First-principles data

According to SevenNet-l3i5 (machine-learned potential), orthorhombic Mo2AlCo5 [Amm2, No. 38] has a volume of 12 Å³ per atom. According to PBEsol, monoclinic Zr2Ir2Cu [C2/c, No. 15] has a volume of 17 Å³ per atom. According to r2SCAN+rVV10, InAl11O17 [P63/mmc] (+2% biaxial strain in the (10-10) plane) has a volume of 11 Å³ per atom. At the SevenNet-0 (machine-learned potential) level, rhombohedral VCoNiSi3 [R3m, No. 160] (uniaxially strained by +0.75% along [1-100]) shows a volume of 13 Å³ per atom. At the SevenNet-0 (machine-learned potential) level, Hg3ZnSTe3 [R3m] shows a volume of 33 Å³ per atom. At the r2SCAN+rVV10 level, trigonal SnCdSe2 [P3m1, No. 156] shows a volume of 31 Å³ per atom. According to PBEsol, tetragonal NaLi2MoO4 [P-42c, No. 112] has a volume of 12 Å³ per atom. According to r²SCAN, orthorhombic PbGeO4 [Cmmm, No. 65] has a volume of 12 Å³ per atom. According to PET-MAD-S 1.6 (machine-learned potential), orthorhombic MgHfPd2 [Cmmm, No. 65] has a volume of 17 Å³ per atom. According to PBEsol+D3, Sn2H2Cl4 [P21/c] (remark: doubtful: it relaxed to a cell whose proportions differ from the given one's by over 8%) has a volume of 23 Å³ per atom. At the PBEsol level, monoclinic HNiOCl [Cm, No. 8] (spin-parallel state) shows a volume of 13 Å³ per atom. According to PET-OMat-S+D3(BJ) (machine-learned potential), monoclinic C10H4Br2N4S4 [P21/c, No. 14] (remark: doubtful: it relaxed to a cell whose proportions differ from the given one's by over 8%) has a volume of 15 Å³ per atom. When it is measured, the volume is 15.41 Å³/atom (296 K, diffraction).